First-principles data

[HSE06 hybrid DFT] cubic perovskite PbSnO3: calculated band gap = 2.2 eV; vs observed: PbSnO3 (Fd-3m): band gap 2.8 eV (powder, UV-vis diffuse reflectance)
[B3LYP] SnGe3Se4 [C2/m]: calculated band gap = 0.2 eV